Calculated properties

r2SCANh predicts that In16Mo7SeO48 in Cmmm has a calculated E_g of 2.1 eV.
r2SCAN predicts that orthorhombic TaRhPt in Pnma, orthorhombic has a calculated E_g of 0.0 eV.
HSE06 predicts that orthorhombic zinc oxide in Immm, orthorhombic has a calculated E_g of 2.4 eV. Experimentally, ZnO (phase not stated) has a band gap of 3.37 eV (bulk literature value).
LDA gives hexagonal Zr3N in P6_322, hexagonal a calculated E_g of 0.0 eV.
HSE06 predicts that triclinic Sr7Sn23Sb2O32 in P1, triclinic has a calculated E_g of 1.2 eV.
HSE06 predicts that PdAl4F15 in C2 has a calculated E_g of 2.3 eV.
r2SCAN+rVV10 gives MoO3-II in P21/m a calculated E_g of 2.3 eV. When MoO3 (Pnma) is measured, the band gap is 2.9 eV (crystalline).
HSE06 predicts that tetragonal TlTi8Sn7F48 in P4/mmm, tetragonal has a calculated E_g of 2.1 eV.
r2SCAN gives BaBe2As2 in I4/mmm a calculated E_g of 0.4 eV.
r2SCAN+rVV10 gives orthorhombic Ag2GeTe2S in Cmc2_1, orthorhombic a calculated E_g of 0.2 eV.
HSE06 gives cubic TlBa2TaO6 in Fm-3m, cubic a calculated E_g of 4.0 eV.
r2SCAN+rVV10 gives cubic Cu6Sn4Si6P12S in I-43m, cubic a calculated E_g of 0.8 eV.
HSE06 predicts that cubic yttrium platinum antimonide in F-43m, cubic has a calculated E_g of 0.8 eV. Experimentally, it has a band gap of 0.16 eV (high-temperature resistivity).
DD-r2SCANH with spin-orbit coupling predicts that tetragonal ZnBe3Se4 in I-42m, tetragonal has a calculated E_g of 3.9 eV.
r2SCAN+rVV10 predicts that Sr4Cd2As2Se3 in P63/mmc has a calculated E_g of 1.3 eV.
r2SCAN predicts that cubic Li3Pd in Fm-3m, cubic has a calculated E_g of 0.0 eV.
HSE06 gives orthorhombic CaGe2O5 in Pbca, orthorhombic a calculated E_g of 4.3 eV.
r2SCAN+rVV10 predicts that tetragonal ordered Mg0.2Zn0.8Te in I-4, tetragonal has a calculated E_g of 2.1 eV.
HSE06 gives Y17MnGa5HfO36 in Cm a calculated E_g of 4.1 eV.
HSE06 with spin-orbit coupling gives tetragonal La2Bi4O8Te in P4/mmm, tetragonal a calculated E_g of 0.2 eV.
DD-RSH-CAM with spin-orbit coupling predicts that trigonal W3TeS5 in P321, trigonal has a calculated E_g of 1.0 eV.
HSE06 gives triclinic K2BiTeS in P-1, triclinic a calculated E_g of 1.9 eV.
HSE06 predicts that monoclinic tin(IV) sulfate in P2_1/c, monoclinic has a calculated E_g of 4.4 eV.
GW (G0W0 from r2SCAN) gives orthorhombic BeSi2CN2 in Cmc2_1, orthorhombic (start: r²SCAN) a calculated E_g of 4.6 eV.